Within evGW0@PBEsol, AuAlS2 (C2/c) (+1.5% biaxial strain in the (001) plane) is found to have a calculated band gap Eg of 1.39 eV.

Rb2ZrI6 (Fm-3m) was studied in PBEsol, where its Hill shear modulus equals 5.67 GPa, its Young's modulus (Voigt–Reuss–Hill average) equals 14.64 GPa, its elastic constant C11 equals 16.60 GPa, its elastic constant C12 equals 9.27 GPa and its elastic constant C44 equals 7.59 GPa.

A7 Sb was studied in r2SCAN, where its volume per atom equals 31.7 Å^3/atom. As measured, it has a volume of 30.20 Å³/atom (diffraction).

Within PBEsol, Y2ZnAl (P4/mmm) (remark: without LO-TO splitting) is found to have a highest-frequency Γ mode without LO–TO splitting of 238 cm^-1.

Sc2GeSb2Te7 (P-3m1) (biaxial ε∥ = -1%, (0001) plane) was studied in r²SCAN+rVV10, where its strain-induced change in total energy equals 1.658 meV/atom and its average in-plane stress (tensile positive) equals -0.871 GPa.

Ag2CdSiSSe3 (Cm) was studied in r2SCAN, where its E_form equals -0.47 eV atom⁻¹.

Within HSE06+BSE, KCuCl2 (R-3m) ((0001) in-plane biaxial strain of +2%, no out-of-plane cell relaxation) is found to have an Eb (lowest direct exciton) of 2.688 eV and an optical gap (lowest bright exciton) of 3.703 eV.

Within HISS, Ti4NbWAl6 (C2/m) is found to have a volume per atom of 15.8 Å^3/atom.

Within r2SCAN, Zr2TiRh9 (P-3m1) is found to have a density of states within about 0.4 eV of the Fermi energy of 0.832 states/eV per atom.

WTaS3Se (P3m1) was studied in rVV10, where its minimum optical phonon frequency ω_min at the Γ point (imaginary modes negative) equals 24.45 cm^-1.

ScFeO3 (Amm2) (on the lattice of TiFeO3) was studied in HSE06, where its largest single-site spin moment (m_max) equals 4.001 μB. Experiment gives unstrained ScFeO3 (R3c) an ordered moment of 3.71 μB (for Fe, 5 K, neutron powder diffraction).

YCuS2 (P-421m) was studied in HSE06, where its volume per atom equals 20.6 Å^3/atom. In experiments on YCuS2 (Pnma), the volume is 21.06 Å³/atom (diffraction).